Calculated properties

| Compound | Symmetry | Theory | Volume [Å³/atom] | measured |
|---|---|---|---|---|
| monoclinic yttrium disulfide | P2₁/c, monoclinic | r2SCAN | 20 | - |
| Ni6Si2B | P-62m | r2SCAN | 10 | volume 10.38 Å³/atom (diffraction) |
| orthorhombic MnPd₄ | Cmmm, orthorhombic | r2SCAN | 15 | - |
| monoclinic CrTi₂O₆ | C2/m, monoclinic | r²SCAN+U | 9 | - |
| CaZr4O9 | P4/n | HSE06 | 12 | - |
| Tb2PtAl6Si4 | R-3m | r2SCAN | 19 | volume 19.55 Å³/atom (293 K, diffraction) |
| tetragonal Mn₃Pd₅ | P4/mmm, tetragonal | r2SCAN | 15 | - |
| orthorhombic CaPdSn | Pnma, orthorhombic | r²SCAN+rVV10 | 22 | - |
| SrPt2 | Fd-3m | r2SCAN | 20 | - |
| orthorhombic Zr₃NiO | Cmcm, orthorhombic | r2SCAN | 16 | - |
| hexagonal KTa₃S₆ | P6̄2m, hexagonal | PBEsol | 23 | - |
| rhombohedral Sb₈Te₃ | R3̄m, rhombohedral | r²SCAN+D4 | 32 | - |